Calculated properties

Formula; Space group; System; Theory; Remark; Result; observed
NbSiC₂; R3m, rhombohedral; -; r2SCAN; -; volume 12 Å³ per atom; -
TaVMoP₃; P6̄, hexagonal; -; PBEsol; -; "resistivity times mean free path, ρλ (in the basal plane) 15.03 10⁻¹⁶ Ω m²; resistivity times mean free path, ρλ (along c) 15.25 10⁻¹⁶ Ω m²; Poisson's ratio (Hill average) 0.237; longitudinal speed of sound in a polycrystal 6.907 km/s; transverse speed of sound in a polycrystal 4.056 km/s; elastic Debye temperature 553.2 K"; -
rock-salt YAs; -; -; PBEsol; -; volume 24 Å³ per atom; volume = 24.21 Å³/atom (diffraction)
OsSi; Pm-3m; -; r2SCAN; doubtful; density of states within about 0.2 eV of the Fermi level 0.128 states/eV per atom; -
Na₂LiF₃; Immm, orthorhombic; -; PET-MAD-S 1.6+D3(BJ) (machine-learned potential); -; "shear modulus (Hill average) 36.71 GPa; Young's modulus (Hill average) 91.61 GPa; highest zone-centre vibration of the computed cell 379.9 cm⁻¹; Poisson's ratio (Hill average) 0.248; longitudinal speed of sound in a polycrystal 6.189 km/s; transverse speed of sound in a polycrystal 3.585 km/s"; -
O3-NaCoO2; R-3m; +1% biaxial strain in the (0001) plane, other dimensions held; LDA; -; mean electron effective mass 1.05 electron masses; -
Sc₂GaN₃; P3̄m1, trigonal; keeping the Sc₂InN₃ lattice; HSE06; -; calculated band gap 2.0 eV; -
β-Mg₂Si; -; -; RPBE; -; volume 22 Å³ per atom; volume = 21.22 Å³/atom (diffraction)
TiSi₂C₃; I4̄m2, tetragonal; -; PBEsol; -; "shear modulus (Hill average) 81.68 GPa; Young's modulus (Hill average) 215.7 GPa; elastic constant C11 406.3 GPa; elastic constant C12 50.33 GPa; elastic constant C13 139.6 GPa"; -
Sc₂AlN₃; I4/mmm, tetragonal; [001] axis strained by +4.5%, remaining dimensions unchanged; PBEsol; -; "mean distance to the nearest neighbour 2.170 Å; shortest distance from Sc to its first shell of neighbours 2.183 Å; longest distance from Sc to its first shell of neighbours 2.432 Å"; -
fluorite-type PtGa2; Fm-3m; on the lattice of AuGa2; PBEsol; -; "density of states within about 0.2 eV of the Fermi level 0.456 states/eV per atom; mean Fermi velocity 9.032 10⁵ m/s; Drude plasma energy (mean over directions) 7.632 eV; resistivity times mean free path, ρλ (mean over directions) 8.404 10⁻¹⁶ Ω m²"; -
cubic Laves phase SrPt₂; -; -; PBE; -; density of states within about 0.2 eV of the Fermi level 0.672 states/eV per atom; -
CdZnSe₂; P3m1, trigonal; -; rSCAN; -; volume 26 Å³ per atom; -
BaMg₂BiAs; C2/m, monoclinic; -; PBEsol; -; volume 30 Å³ per atom; -
CdI2-type PdTe₂; -; biaxially strained by +2.4% in the (0001) plane; PET-MAD-S 1.6 (machine-learned potential); -; "energy relative to the unstrained cell 9.249 meV/atom; mean in-plane stress, positive in tension 2.380 GPa"; -
NiCuGa; P3m1, trigonal; keeping the NiCuAl lattice; r2SCAN; -; "density of states within about 0.2 eV of the Fermi level 0.529 states/eV per atom; mean Fermi velocity 5.057 10⁵ m/s; Drude plasma energy (mean over directions) 6.022 eV; Drude plasma energy (in the basal plane) 5.648 eV; Drude plasma energy (along c) 6.709 eV; resistivity times mean free path, ρλ (mean over directions) 8.486 10⁻¹⁶ Ω m²"; -